- alpha-AgGaO2 [R-3m]: revPBE+D3 elastic tensor component C33 414 GPa, elastic tensor component C44 11.1 GPa, elastic tensor component C66 77.3 GPa
- Bi2Sr2O5 [Pnma]: HSE06, corrected for spin-orbit coupling calculated smallest direct band-gap energy E_g,dir 3.29 eV
- CuBa2TeO6 [C2/m], based on the r2SCAN crystal structure: hybrid DFT (HSE06) calculated energy band gap 3.47 eV
- D022 TiAl3 [I4/mmm]: DFT (r2SCAN) volume per atom 15.7 A^3/atom
- V5Ge3 [I4/mcm]: vdW-DF3-opt2 volume per atom 13.6 A^3/atom [measured: V5Ge3 (P63/mcm): volume = 14.23 Å³/atom (diffraction)]
- orthorhombic YFeO3 [Pnma]: RPBE ε_inf 9.88
- orthorhombic heptachromium tricarbide: DFT-LDA cell length a 4.412 Å, b-axis lattice constant 6.788 Å, c lattice constant 11.859 Å [measured: a = 4.526, b = 7.01, c = 12.142 Å (diffraction, on the paper's own axes)]
- magnesite (magnesium carbonate) [R-3c]: vdW-DF3-opt2 cell length a 4.657 Å, c lattice constant 14.940 Å [measured: a = 4.633, c = 15.016 Å (magnesite)]